Computed values

LDA run on hexagonal diamond Sn (10-10) (P6_3/mmc), 8.0-Å-thick slab passivated with hydrogen finished: ionization potential = 4.55 eV
PBE run on chalcopyrite ZnGeAs2 (I-42d), (110) surface, 4.0 Å film finished: ionization potential = 5.36 eV
LDA run on Al2GaInSe6 (Cm), two-dimensional structure, 2 monolayers (remark: doubtful) finished: ionization potential = 5.95 eV
LDA run on GeSb2SnTe5 (010) (Cm), thickness t = 12.4 Å finished: ionization potential = 4.77 eV
HSE06@PBE run on AlGaNP (010) (Cm), thickness t = 7.0 Å finished: ionization potential = 5.34 eV
PBE0@PBE run on 24H-CdI2, two-dimensional structure, 3 monolayers finished: ionization potential = 7.28 eV
PBE run on Al2AsInP2 (100) (Imm2), thickness t = 6.0 Å finished: ionization potential = 5.50 eV
PBE run on M-NbO4Y (010), thickness t = 16.4 Å finished: ionization potential = 7.05 eV
rVV10 run on rock-salt PbSe (110), thickness t = 8.8 Å finished: ionization potential = 4.81 eV
WC run on hexagonal diamond Si (0001), 12.7-Å-thick slab passivated with hydrogen finished: ionization potential = 4.52 eV
rVV10 run on 2H-Te2W, two-dimensional structure, 1L finished: ionization potential = 4.82 eV
r²SCAN run on Mo2Te3S (Cm), sheet, 2 layers (remark: doubtful) finished: ionization potential = 4.42 eV
PBE0@PBE run on O4SiSn (010) (Cmmm), thickness t = 9.7 Å finished: ionization potential = 8.68 eV
SCAN run on 3R-WS2 (R3m), sheet, 2 layers (remark: doubtful) finished: ionization potential = 5.44 eV; vs experiment: WS2 (R3m): ionisation energy 5.74 eV (film, 1 layer)
PBEsol run on MgSe2Zn (11-20) (R3m), thickness t = 8.2 Å finished: ionization potential = 5.98 eV
LDA run on MoSTe3W (C2/m), two-dimensional structure, 1L (remark: doubtful) finished: ionization potential = 4.93 eV
HSE06 run on BiSb3Se2Te4 (Cm), two-dimensional structure, 1L finished: ionization potential = 5.25 eV
HSE06@PBE run on Al2GaInP4 (010) (Cm), thickness t = 6.0 Å finished: ionization potential = 5.95 eV
LDA run on LiP5 (Pna21), (100) surface, 10.5 Å film finished: ionization potential = 4.76 eV
PBEsol run on Au2O3 (010) (Fdd2), thickness t = 12.8 Å finished: ionization potential = 6.56 eV
PBE run on O6SnSr2Ti (100) (I4/m), thickness t = 11.3 Å finished: ionization potential = 6.19 eV
rVV10 run on HfO4Zr (C2/m), two-dimensional structure, 2 monolayers finished: ionization potential = 7.99 eV
HSE06 run on GeSiSn2 (11-20) (R3m), 8.6-Å-thick slab passivated with hydrogen finished: ionization potential = 4.92 eV
r²SCAN run on rock-salt LiCl (Fm-3m), (110) surface, 3.6 Å film finished: ionization potential = 7.37 eV